Q: What does mTASK give for Bi2Ge2O7 (space group No. 12)?
A: The mh* (harmonic average over directions) is 1.194 mₑ and the median optical transition energy is 8.714 eV.

Q: What does r²SCAN give for Sn4Ag (space group No. 68)?
A: The V/N is 25.8 Å³/atom.

Task: estimate the DFT-LDA result for Al4Fe5V (space group No. 123).
Answer: N(E) within ~0.2 eV of EF 0.822 states/eV per atom, spin polarization P close to the Fermi level -45.49 %, largest on-site spin moment 0.618 μB, magneto-crystalline anisotropy energy per atom (positive values indicate an easy axis) -0.002 meV atom⁻¹, MAE density (easy axis if positive) -0.024 MJ/m³ and orbital moment of the most magnetic element 0.021 μB

Task: estimate the HSE result for Ba2LaRuO6 (space group R-3).
Answer: largest on-site spin moment 2.196 μB
Experimentally, Ba2LaRuO6 (P-1) has an ordered moment of 1.96 μB (powder, for Ru, neutron diffraction).

Task: estimate the HSE result for CdMgZn3O5 (space group P1) (+2.4% uniaxial strain along [010]).
Answer: calculated band-gap energy 2.42 eV

Q: What does TM give for IrCo3Ag4Te8 (space group No. 166) ((0001) biaxial strain, ε = -3%)?
A: The N(E) within ~0.4 eV of EF is 0.440 states/eV per atom.

Task: estimate the CHGNet 0.3.0 (machine-learned potential) result for Pd2Nb (space group No. 71).
Answer: V/N 16.0 Å³/atom

Q: What does PET-OMat-S+D3(BJ) (machine-learned potential) give for C10H16N4O4 (space group No. 14) (pressurized to 1 GPa)?
A: The lowest q = 0 optical phonon frequency ν_opt (minus sign if imaginary) is 25.52 1/cm.

Task: estimate the r²SCAN result for B7P3As2Sb2 (space group No. 160) (remark: doubtful: the gap is so narrow that the bands may be inverted).
Answer: effective mass of electrons 0.34 mₑ

Task: estimate the rMS-RPBEl result for HgGe2SnS4 (space group No. 65) (remark: doubtful: it includes the strain energy of another functional's geometry).
Answer: ΔEf -0.04 eV per atom

Q: What does HSE06+D3(BJ) give for Ga2In2Te3Se3 (space group No. 8) (using the In2Ga2Te3S3 cell parameters)?
A: The calculated minimum direct energy gap is 1.084 eV.

Task: estimate the HSE result for Ca2VO3 (space group Immm).
Answer: magnetization M 0.00 Bohr magnetons per atom

Q: What does MS-B86bl give for Ti4O5 (space group No. 87)?
A: The V/N is 10.2 Å³/atom.

Task: estimate the TM result for In3ScS6 (space group No. 155) (R32 ordering, 50% unlike pairs) (remark: doubtful: it includes the strain energy of another functional's geometry).
Answer: ΔEf -0.99 eV per atom

Task: estimate the r²SCAN result for AlTlCd2Cl4 (space group No. 8).
Answer: V/N 29.9 Å³/atom

Task: estimate the SOGGA11 result for VNb4B6 (space group No. 65).
Answer: ΔEf -0.73 eV per atom